Formula	Symmetry	Case	experiment	Method	Remark	Result
TiSc$_{2}$N	No. 71	-	-	DFT-r2SCAN	-	lowest q = 0 optical phonon frequency ν$_{opt}$ (minus sign if imaginary) 211.4 cm-1
h-boron nitride	-	+3.6% uniaxial strain along [1-100]	unstrained BN (P63/mmc): volume = 9.04 Å³/atom (diffraction)	DFT (LDA)	-	mean atomic volume 8.7 A^3/atom
CsHF	No. 12	at 4.5 GPa	-	LDA+SOC	-	calculated E$_{g}$ 5.34 eV
PdIrBa$_{2}$O$_{6}$	No. 225	-	-	PET-OMat-S (machine-learned potential)	not the ground state	aggregate compressional wave velocity V$_{P}$ 4.345 km s⁻¹; polycrystalline transverse sound velocity 1.667 km s⁻¹; θ$_{D}$ from the mean sound velocity 232.6 K
AlGaCuZr	No. 47	-	-	DFT-PBEsol	-	density of states N(E) averaged over approximately E$_{F}$ ± 0.2 eV 0.369 states/eV per atom; mean Fermi speed 5.650 10⁵ m/s; VRH shear modulus G 75.18 GPa; VRH-averaged elastic modulus E 187.4 GPa; direction-averaged Drude plasma frequency 4.819 eV; product of resistivity and electron mean free path, averaged over directions 14.48 10⁻¹⁶ Ω m²
AgCuMg$_{2}$Cs$_{2}$Se$_{4}$	No. 12	-	-	DFT-r2SCAN	-	calculated E$_{g}$ 2.61 eV
Ti$_{2}$HfN$_{2}$	No. 71	-	-	DFT (LDA)	-	mean atomic volume 11.8 A^3/atom
InGa2B2Sb5	R3m	-	-	optB88-vdW	-	density of states N(E) averaged over approximately E$_{F}$ ± 0.2 eV 0.101 states/eV per atom
Pt$_{2}$WV	No. 65	-	-	rMS-RPBEl	-	calculated E$_{g}$ 0.00 eV
Al$_{2}$In$_{3}$P$_{3}$As$_{2}$	No. 160	at 1.5 GPa	-	PET-MAD-S 1.6 (machine-learned potential)	-	lowest q = 0 optical phonon frequency ν$_{opt}$ (minus sign if imaginary) 37.51 cm-1
Li$_{3}$NbO$_{4}$ (lithium orthoniobate)	No. 139	-0.75% biaxial strain in the (110) plane	unstrained Li3NbO4 (C2/m): volume = 9.48 Å³/atom (300 K, diffraction)	vdW-DF2	-	mean atomic volume 9.6 A^3/atom
CaNiCuSi2	I-4m2	-	-	PET-OMat-S (machine-learned potential)	-	elastic stiffness coefficient c$_{44}$ 58.68 GPa; Poisson's ratio from the Hill-averaged bulk and shear moduli 0.272; aggregate compressional wave velocity V$_{P}$ 6.072 km s⁻¹; polycrystalline transverse sound velocity 3.401 km s⁻¹; θ$_{D}$ from the mean sound velocity 449.3 K
In$_{2}$Zn$_{2}$CdO$_{6}$	No. 160	-	-	DFT-PBEsol	-	electron effective mass 0.12 m_0
Zr$_{4}$N$_{3}$	No. 139	-	-	DFT (LDA)	doubtful: it includes the strain energy of another functional's geometry	E$_{form}$ -1.89 eV atom⁻¹
HfTeH$_{2}$	No. 160	-	-	mBEEF	-	calculated E$_{g}$ 0.54 eV
YLuO$_{3}$	No. 10	-	-	HSE06+BSE	-	refractive index n at 589 nm with electron-hole interaction 2.138
Al$_{3}$InSb$_{4}$	No. 25	-0.8% uniaxial strain along [100]	-	DFT-PBEsol	doubtful	static dielectric constant 14.5
D022 vanadium trialuminide	No. 139	+1.6% uniaxial strain along [100]	-	MACE-MPA-0 (machine-learned potential)	-	mean atomic volume 14.3 A^3/atom
BiInS$_{2}$	No. 12	-	-	HLE17	-	density of states N(E) averaged over approximately E$_{F}$ ± 0.4 eV 0.145 states/eV per atom
Zn$_{2}$Sb$_{2}$O$_{7}$	No. 12	-	-	DFT-PBEsol	-	electron effective mass 0.27 m_0
Y2RuMg	P4/mmm	-	-	DFT-HSE06	-	E$_{form}$ -0.38 eV atom⁻¹
Al$_{2}$GaN$_{3}$	No. 44	+2% biaxial strain in the (001) plane, other dimensions held	Al2GaN3 (alloy, P63mc): band gap = 4.87 eV (film, optical transmittance and reflectance)	DFT-r2SCAN	-	calculated lowest direct band-gap energy E$_{dir}$ 3.535 eV
L10 NiFe	P4/mmm	-	Fe0.5Ni0.5 (alloy, Fm-3m): ordered moment = 2.54 μB (single crystal, for Fe, 300 K, disordered, neutron scattering)	vdW-DF2	-	density of states N(E) averaged over approximately E$_{F}$ ± 0.2 eV 0.696 states/eV per atom; spin polarization around the Fermi energy -49.61 %; maximum spin magnetic moment on a single atom 2.649 Bohr magnetons
TiNH	No. 216	-	-	HSE03	-	calculated lowest direct band-gap energy E$_{dir}$ 1.251 eV
Ti2PdN	R-3m	-	-	PET-OMat-S (machine-learned potential)	-	bulk modulus B 175 GPa
RuTa$_{2}$	No. 139	-	-	DFT-HSE06	-	density of states N(E) averaged over approximately E$_{F}$ ± 0.2 eV 0.599 states/eV per atom; mean Fermi speed 4.755 10⁵ m/s
In$_{2}$GaAs$_{2}$Bi	No. 8	-	-	rSCAN	-	calculated E$_{g}$ 0.00 eV
PbCl$_{2}$ (lead(II) chloride)	No. 11	+1% biaxial strain in the (100) plane	-	DFT-r2SCAN	-	lowest q = 0 optical phonon frequency ν$_{opt}$ (minus sign if imaginary) 37.74 cm-1
RbKCs$_{2}$O$_{4}$Cl$_{2}$	No. 8	-	-	MACE-MPA-0 (machine-learned potential)	-	polycrystalline transverse sound velocity 1.465 km s⁻¹; θ$_{D}$ from the mean sound velocity 156.9 K
VMoPd	P4/nmm	-	-	optB88-vdW	doubtful: it includes the strain energy of another functional's geometry	E$_{form}$ -0.14 eV atom⁻¹
PdFeP	No. 129	-	-	DFT (LDA)	-	magnetic moment 0.20 Bohr magnetons per atom
AuKC$_{2}$	No. 123	-	-	RPA@r²SCAN	-	E$_{form}$ 0.15 eV atom⁻¹